{"compound": "trigonal CsHgGaF₆", "space_group": "P312, no. 149", "system": "+4.5% shear strain between [11-20] and [1-100]", "method": "DFT (PBEsol)", "E(ε) − E(0) [meV per atom]": 0.893, "shearing stress (τ) [GPa]": 0.380}
{"compound": "Ba2Pd6GaAs", "space_group": "R-3m", "system": "-1% uniaxial strain along [0001]", "method": "r2SCAN meta-GGA", "remark": "doubtful: the average over energy may be far from the value at the Fermi level itself, and can even change the other way", "density of states within about 0.2 eV of the Fermi energy [states/eV per atom]": 0.283}
{"compound": "orthorhombic In₄AlP₄Sb", "space_group": "Imm2, no. 44", "method": "GAM", "lowest zone-center optical phonon frequency (negative if imaginary) [cm^-1]": 40.85}
{"compound": "fluorite-type purple gold", "system": "-1% biaxial strain in the (111) plane", "method": "BEEF-vdW", "V/N [Å3/atom]": 19, "experiment": "unstrained AuAl2 (Fm-3m): volume = 18.00 Å³/atom (diffraction)"}
{"compound": "tetragonal Ca₂Li₅Al₂", "space_group": "P4/mmm, no. 123", "method": "r2SCAN meta-GGA", "V/N [Å3/atom]": 23}
{"compound": "Ti2AsPSe8", "space_group": "C2/m", "system": "-3.6% biaxial strain in the (001) plane, other dimensions held", "method": "r2SCAN+D3(BJ)", "density of states within about 0.4 eV of the Fermi energy [states/eV per atom]": 0.312, "E(ε) − E(0) [meV per atom]": 18.38, "mean in-plane normal stress in the tension-positive convention [GPa]": -4.032}
{"compound": "tetragonal NbMnNi₂", "space_group": "I4/mmm, no. 139", "method": "OFR2", "remark": "doubtful: it includes the strain energy of another functional's geometry", "formation energy [eV/atom]": -0.2}
{"compound": "hexagonal Ga₂TeS", "space_group": "P-6m2, no. 187", "system": "P3m1 order with 0% unlike pairs", "method": "vdW-DF3-opt1", "remark": "doubtful: it includes the strain energy of another functional's geometry", "formation energy [eV/atom]": -0.4}
{"compound": "LaCdGeI", "space_group": "R-3m", "method": "rev-vdW-DF2", "V/N [Å3/atom]": 31}
{"compound": "rhombohedral platinum(IV) sulfide", "space_group": "R-3m, no. 166", "method": "HSE06+D3", "lattice parameter a [Å]": 3.512, "unit-cell parameter c [Å]": 18.33, "mass density [g/cm³]": 6.596, "avg. NN distance r_NN [Å]": 2.370, "distance from platinum to the closest atom in its first coordination shell [Å]": 2.370, "longest Pt bond length in the first coordination shell [Å]": 2.370, "experiment": "PtS2 (P-3m1): density = 7.66 g/cm³ (298 K)"}
{"compound": "ZnAl2S2TeSe", "space_group": "P1", "method": "PBEsol+U", "V/N [Å3/atom]": 23}
{"compound": "AuZn2Ge", "space_group": "P4/mmm", "method": "DFT (PBEsol)", "lowest zone-center optical phonon frequency (negative if imaginary) [cm^-1]": 61.43, "reflectance R at λ = 589 nm [%]": 79.51, "refractive index at 589 nm": 2.144, "extinction coefficient at 589 nm": 5.655, "refractive index at 193 nm": 0.832, "extinction coefficient at 193 nm": 1.929}